Simulation summary

HSE06 run on LiGeBO₄ in I-4 finished: theoretical electronic band gap = 6.79 eV
HSE06 run on BaSiN2 in Cmce finished: theoretical electronic band gap = 4.12 eV; vs observed: optical gap 4.1 eV (roughly, at an unstated temperature)
DD-r2SCANH with spin-orbit coupling run on Ga₄SnS₇ in Pmn2₁ finished: theoretical electronic band gap = 3.77 eV; vs observed: Ga4SnS7 (monoclinic, Pc): band gap 3.1 eV
HSE06 with spin-orbit coupling run on CaNbO₄ in P2₁/c finished: theoretical electronic band gap = 3.86 eV